First-principles data

[r2SCAN meta-GGA] CeOs4P12 in Im-3: energy of formation = -0.72 eV/atom
[r2SCAN meta-GGA] K2Pb2O3 in I213: energy of formation = -1.42 eV/atom
[r2SCAN meta-GGA] MoLiNaO4 in #74: energy of formation = -2.25 eV/atom
[r2SCAN meta-GGA] half-Heusler LiMgBi in F-43m: energy of formation = -0.54 eV/atom
[r2SCAN meta-GGA] K16Si7O12 in #218: energy of formation = -1.70 eV/atom
[r2SCAN meta-GGA] ZrTlN2 in #194: energy of formation = -0.52 eV/atom
[rev-vdW-DF2] NO2H3F4 in #12: energy of formation = -1.16 eV/atom
[r2SCAN+rVV10] AuPdCs2 in #164: energy of formation = -0.15 eV/atom
[r2SCAN+rVV10] AuRb2BrF8 in #71: energy of formation = -1.88 eV/atom
[DFT (PBE)] BaAu2GeSe4 in I222: energy of formation = -0.70 eV/atom
[r2SCAN+rVV10] BeK3F5 in #140: energy of formation = -3.28 eV/atom
[r2SCAN meta-GGA] CuRhO2 in P63/mmc: energy of formation = -0.79 eV/atom
[r2SCAN meta-GGA] HfO5Cl2 in #21: energy of formation = -1.11 eV/atom
[r2SCAN meta-GGA] Pt2K2B in #108: energy of formation = -0.37 eV/atom
[r2SCAN meta-GGA] SnTl2F6 in #164: energy of formation = -2.46 eV/atom
[optB88-vdW] CaGeI4 in #11: energy of formation = -1.03 eV/atom
[DFT (PBE)] ZrMg2Li in #123: energy of formation = 0.01 eV/atom
[r2SCAN+rVV10] Pt2Li5 in #127: energy of formation = -0.43 eV/atom
[r2SCAN meta-GGA] MgZnSe4C4N4 in #2: energy of formation = 0.03 eV/atom
[r2SCAN meta-GGA] PdCaP in #187: energy of formation = -1.12 eV/atom
[r2SCAN meta-GGA] ScNiAl5 in P4/mmm: energy of formation = -0.51 eV/atom
[r2SCAN meta-GGA] HgBa2SbO6 in #148: energy of formation = -1.89 eV/atom
[r2SCAN+rVV10] IrYC in #123: energy of formation = -0.58 eV/atom
[r2SCAN meta-GGA] In3Ti2Li in #123: energy of formation = -0.27 eV/atom
[HSE06 hybrid DFT] Ga2MgGe2O8 in #14: energy of formation = -1.98 eV/atom
[r2SCAN meta-GGA] SnO2 in #122, ISPIN = 1: energy of formation = -1.40 eV/atom; vs expt.: SnO2 (P42/mnm): formation enthalpy = -580.9 kJ/mol (298 K, Barin thermochemical tables)
[PBE0] Zn4TiSnO8 in Pmc21: energy of formation = -1.92 eV/atom
[r2SCAN meta-GGA] OsTcWSc in #129: energy of formation = -0.30 eV/atom
[r2SCAN meta-GGA] RuWB2 in #38: energy of formation = -0.21 eV/atom
[r2SCAN meta-GGA] PbNiY in #62: energy of formation = -0.50 eV/atom
[r2SCAN+rVV10] BiHgLi6 in #123: energy of formation = -0.42 eV/atom
[r2SCAN meta-GGA] Tc4Mo3Zr in #229: energy of formation = -0.09 eV/atom